First-principles data

r²SCAN+rVV10 gives Ca2PCl in C2/c an energy separation between the two highest valence bands of 0.12 eV.
r²SCAN+rVV10 gives AgHg2RhF8 in P2/m a b-axis hole mass m_h,b of 1.8 mₑ, a m_h* (6° from c) of 4.5 mₑ and a hole eff. mass (6° from bc-plane normal) of 24 mₑ.
r²SCAN+rVV10 gives AuSnPSe3 in P-1 an electron effective mass parallel to the layers of 1.1 mₑ, a m*_DOS (electrons) of 1.5 mₑ, an effective density of states in the conduction band at 300 K of 4.6e+19 per cm³, a ΔE to next CB of 0.27 eV, a hole effective mass m_p* of 0.71 mₑ and an in-plane hole effective mass m*_h,∥ of 0.63 mₑ.
r2SCAN meta-GGA gives ScHfRhIr in F-43m an interband contribution to ε_2 at 0.5 eV of 58, an interband contribution to ε_2 at 0.75 eV of 50, an interband contribution to ε_2 at 1 eV of 17, an interband contribution to ε_2 at 1.25 eV of 15, an interband contribution to ε_2 at 1.5 eV of 14 and an interband contribution to ε_2 at 2 eV of 8.4.
r²SCAN with spin–orbit coupling predicts that MoCrIr6 in P-6m2 has a MAE density of -4.77 MJ/m³, an anisotropy energy E_ani of -3.4 meV per magnetic atom and a spin magnetization μ₀M of 0.15 T.
r²SCAN+rVV10 predicts that Li2AmBr6 in P-31m has an electric field gradient V_zz at Li of 0.00 ×10²¹ V/m², an electric field gradient V_zz at Br of 15.4 ×10²¹ V/m², an asymmetry parameter of the electric field gradient at Br of 0.16, an absolute value of eQV_zz/h at the bromine nucleus of 115 MHz and a Br NQR frequency ν_NQR (highest line) of 57.6 MHz.
r2SCAN meta-GGA gives Mg15Ag in P-6m2 a lightness in the CIE L*a*b* color space of 96, an a* of 0.00, a CIELAB b* of 0.00 and a CIELAB chroma C* of 0.00.
HSE06 hybrid DFT predicts that Ag2GeS3 in Cc has a computed band gap E_g of 1.5 eV. Measurements on Ag2GeS3 (Cmc21) find a band gap of 1.98 eV (optical absorption edge).